{"compound": "Mn5O8", "space_group": "No. 12", "method": "r2SCANh", "formation energy from the elements [eV per atom]": -2.0}
{"compound": "BaIn2", "space_group": "Imma", "method": "the RPA on the volume (on r2SCAN's orbitals)", "equilibrium volume V_0 within the random phase approximation (RPA) [Å^3/atom]": 31.88}
{"compound": "AlCaN3Si(110) slab", "space_group": "No. 9", "method": "r²SCAN", "remark": "may be polar", "surface energy per unit area [J/m²]": 1.8}
{"compound": "Al2Li3", "space_group": "No. 166", "method": "r²SCAN", "rigidity modulus [GPa]": 37, "modulus of elasticity in tension [GPa]": 85}
{"compound": "In3Se", "space_group": "No. 166", "method": "r2SCAN+rVV10", "average volume per atom [Å^3/atom]": 26}
{"compound": "FeCo8", "space_group": "I4/mmm", "method": "r²SCAN", "rigidity modulus [GPa]": 81, "modulus of elasticity in tension [GPa]": 215}
{"compound": "P2Se6Sr2(10-2) slab", "space_group": "No. 14", "method": "r²SCAN", "surface energy per unit area [J/m²]": 0.3}
{"compound": "CuHgTe2", "space_group": "I-42d", "system": "(213) surface", "method": "r2SCAN+rVV10", "surface energy per unit area [J/m²]": 0.5}
{"compound": "C4CaMg3O12(01-12) slab", "space_group": "No. 155", "method": "r2SCAN+rVV10", "surface energy per unit area [J/m²]": 0.9}
{"compound": "Hf5K4O12", "space_group": "No. 164", "method": "G0W0 from r2SCAN, before the exciton", "calculated G0W0 band gap without excitonic effects [eV]": 5.39}
{"compound": "NbSiTi2", "space_group": "No. 86", "method": "PBEsol", "net spin moment [Bohr magnetons per atom]": 0.0}
{"compound": "enargite AsCu3S4", "method": "HSE06", "calculated minimum direct energy gap [eV]": 0.94, "measured": "smallest direct gap 1.44 eV (optical and photocurrent spectra)"}